Task: estimate the hybrid DFT (HSE06) result for Sr2GeAl7 (space group P-4m2).
Answer: mean density of states in a window of roughly ±0.2 eV centred on EF 0.216 states/eV per atom

Task: estimate the DFT (PBEsol) result for CuHf2In (space group P4/mmm).
Answer: mean density of states in a window of roughly ±0.2 eV centred on EF 0.693 states/eV per atom, mean Fermi velocity ⟨vF⟩ 3.270 10⁵ m/s, Hill shear modulus 44.29 GPa, VRH-averaged elastic modulus E 118.5 GPa, elastic stiffness coefficient c11 172.1 GPa and elastic stiffness coefficient c12 79.97 GPa

Task: estimate the DFT (r2SCAN) result for AlGe2LaPt (space group I4mm) (lattice parameters set to LaPtGe2Si values).
Answer: mean density of states in a window of roughly ±0.2 eV centred on EF 0.359 states/eV per atom

Q: What does hybrid DFT (HSE06) give for LaYCo (space group Immm) (+1.6% uniaxial strain along [100])?
A: The mean density of states in a window of roughly ±0.2 eV centred on EF is 0.640 states/eV per atom, the elastic strain energy is 1.447 meV atom⁻¹ and the uniaxial tensile stress (negative in compression) is 1.142 GPa.

Task: estimate the rev-vdW-DF2 result for BGeMo2 (space group P6_3/mmc).
Answer: mean density of states in a window of roughly ±0.2 eV centred on EF 0.458 states/eV per atom

Q: What does hybrid DFT (HSE06) give for HfPtCuIn (space group F-43m)?
A: The mean density of states in a window of roughly ±0.2 eV centred on EF is 0.237 states/eV per atom and the mean Fermi velocity ⟨vF⟩ is 5.322 10⁵ m/s.

Task: estimate the OFR2 result for Sc2HfN2 (space group Immm).
Answer: mean density of states in a window of roughly ±0.2 eV centred on EF 0.485 states/eV per atom

Task: estimate the DFT (r2SCAN) result for hcp Hf (space group P63/mmc) (+0.5% biaxial strain in the (10-10) plane).
Answer: mean density of states in a window of roughly ±0.2 eV centred on EF 0.674 states/eV per atom, mean Fermi velocity ⟨vF⟩ 4.555 10⁵ m/s, direction-averaged Drude plasma frequency 4.248 eV, direction-averaged ρλ 14.19 10⁻¹⁶ Ω m², elastic strain energy 0.788 meV atom⁻¹ and average in-plane normal stress (+ tensile, − compressive) 1.013 GPa

Q: What does vdW-DF3-opt2 give for A15 V3Au (space group Pm-3n)?
A: The mean density of states in a window of roughly ±0.2 eV centred on EF is 1.768 states/eV per atom.

Task: estimate the DFT (r2SCAN) result for V5Co (space group Cmmm).
Answer: mean density of states in a window of roughly ±0.2 eV centred on EF 0.949 states/eV per atom

Task: estimate the DFT-LDA result for GaNiY2 (space group P4/mmm).
Answer: mean density of states in a window of roughly ±0.2 eV centred on EF 0.559 states/eV per atom

Q: What does AM05 give for GaMgRh2 (space group Fm-3m) (lattice parameters set to MgRh2Si values)?
A: The mean density of states in a window of roughly ±0.2 eV centred on EF is 0.275 states/eV per atom and the mean Fermi velocity ⟨vF⟩ is 8.051 10⁵ m/s.

Q: What does TM give for AgAu2CuIn (space group P3m1)?
A: The mean density of states in a window of roughly ±0.2 eV centred on EF is 0.303 states/eV per atom.

Q: What does hybrid DFT (HSE06) give for CN3Zr4 (space group R-3m)?
A: The mean density of states in a window of roughly ±0.2 eV centred on EF is 0.255 states/eV per atom.

Task: estimate the HSE12s+SOC result for hcp titanium.
Answer: mean density of states in a window of roughly ±0.2 eV centred on EF 0.599 states/eV per atom and mean Fermi velocity ⟨vF⟩ 4.031 10⁵ m/s

Q: What does DFT (r2SCAN) give for Cu2STe2 (space group C2/m) ((001) biaxial strain, ε = -3%)?
A: The mean density of states in a window of roughly ±0.2 eV centred on EF is 0.495 states/eV per atom, the elastic strain energy is 6.799 meV atom⁻¹ and the average in-plane normal stress (+ tensile, − compressive) is -1.510 GPa.

Q: What does rVV10 give for Hf2InN (space group R-3m)?
A: The mean density of states in a window of roughly ±0.2 eV centred on EF is 0.383 states/eV per atom and the mean Fermi velocity ⟨vF⟩ is 4.615 10⁵ m/s.

Task: estimate the rSCAN result for CaIn5Li (space group P4/mmm) (lattice parameters set to CaZnIn5 values).
Answer: mean density of states in a window of roughly ±0.2 eV centred on EF 0.450 states/eV per atom

Q: What does DFT (r2SCAN) give for AuCuGaLa (space group R3m) (lattice parameters set to LaNiCuGa values)?
A: The mean density of states in a window of roughly ±0.2 eV centred on EF is 0.645 states/eV per atom, the mean Fermi velocity ⟨vF⟩ is 4.236 10⁵ m/s, the direction-averaged Drude plasma frequency is 4.752 eV, the free-carrier plasma energy in the ab plane is 5.449 eV, the ωp ∥ c is 2.892 eV and the direction-averaged ρλ is 12.33 10⁻¹⁶ Ω m².

Q: What does HSE12s+SOC give for SSeTe2Zr2 (space group P3m1) (ε_[11-20] = +0.8%, uniaxial)?
A: The mean density of states in a window of roughly ±0.2 eV centred on EF is 0.195 states/eV per atom.

Task: estimate the BEEF-vdW result for Co2NiAl (space group P4/mmm) (at 3 GPa).
Answer: mean density of states in a window of roughly ±0.2 eV centred on EF 1.166 states/eV per atom, mean Fermi velocity ⟨vF⟩ 1.833 10⁵ m/s, DOS spin polarization near EF -79.06 % and largest single-site spin moment (m_max) 1.397 μ_B

Measurements on CoFe0.5Al0.5 (Pm-3m) find an ordered moment of 2.68 μB (film, 10 nm, for Fe, 300 K, XMCD sum rules).
Task: estimate the rMS-RPBEl result for full-Heusler AlCo2Fe ((001) biaxial strain, ε = -2%).
Answer: mean density of states in a window of roughly ±0.2 eV centred on EF 0.206 states/eV per atom, mean Fermi velocity ⟨vF⟩ 7.442 10⁵ m/s, DOS spin polarization near EF 97.32 % and largest single-site spin moment (m_max) 2.787 μ_B

Q: What does DFT (r2SCAN) give for Ga4S2Se3 (space group C2/m)?
A: The mean density of states in a window of roughly ±0.2 eV centred on EF is 0.188 states/eV per atom.

Task: estimate the DFT (PBEsol) result for LaAuZn2Sn (space group Imm2).
Answer: mean density of states in a window of roughly ±0.2 eV centred on EF 0.356 states/eV per atom, direction-averaged Drude plasma frequency 4.983 eV and direction-averaged ρλ 15.35 10⁻¹⁶ Ω m²